Computed values

tantalum platinum sulfide TaPtS₄ in #10, at 1 GPa
functional: r2SCAN+D3(BJ)
volume: 19.4 Å^3/atom

Be₄TeO₇ in #216, -1.5% biaxial strain in the (111) plane, other dimensions held
functional: PBEsol
mh* (harmonic average over directions): 1.417 m_0
total energy per atom referenced to zero strain: 6.797 meV/atom
average of the two in-plane principal stresses (tension taken as positive): -7.681 GPa

yttrium tantalum oxide YTaO₄ in #119
functional: vdW-DF2
formation energy from the elements: -3.56 eV atom⁻¹
experimental value: YTaO4 (M' monoclinic, P2/c): formation enthalpy -2067 kJ/mol (powder, 298 K, oxide melt solution calorimetry with literature oxide enthalpies)

Ca-In compound Ca₃In₂ in #127
functional: r²SCAN
formation energy from the elements: -0.49 eV atom⁻¹

Zr-Sn-Al compound Zr₂Sn₃Al₃ in #115
functional: PBE
theoretical density: 6.208 g/cc
⟨dNN⟩: 3.039 Å
unit-cell edge length a: 4.306 Å
cell length c: 8.937 Å
average nearest-neighbor distance at the 12-coordinate Sn site: 3.098 Å

GeSiC₂ in #160, +0.5% biaxial strain in the (11-20) plane
functional: GFN1-xTB (tight binding)
volume: 11.9 Å^3/atom

sodium zinc germanide Na₂ZnGe in #63, +3.6% shear strain between [010] and [100]
functional: PBE
remark: doubtful
electronic density of states near the Fermi level (within about 0.2 eV): 0.084 states/eV per atom

molybdenum titanium vanadium nitride MoTi₄V₂N₇ in #160
functional: PBE
electronic density of states near the Fermi level (within about 0.4 eV): 0.545 states/eV per atom

silver copper tin antimonide Ag₁₀Cu₂Sn₃Sb in #6, +1.6% uniaxial strain along [010]
functional: revPBE+D3(BJ)
electronic density of states near the Fermi level (within about 0.4 eV): 0.263 states/eV per atom

silver magnesium gallium selenide AgMg₂GaSe₄ in #31, +3.6% biaxial strain in the (010) plane, other dimensions held
functional: r²SCAN
mh* (harmonic average over directions): 0.582 m_0
total energy per atom referenced to zero strain: 23.02 meV/atom
average of the two in-plane principal stresses (tension taken as positive): 3.759 GPa

YIn2N3 in Immm, -0.8% biaxial strain in the (001) plane
functional: PET-OMat-S (machine-learned potential)
volume: 13.5 Å^3/atom

ScAl3O6 in R3
functional: PBE
remark: without LO-TO splitting
highest phonon wavenumber at q = 0 (without LO–TO splitting): 693 cm-1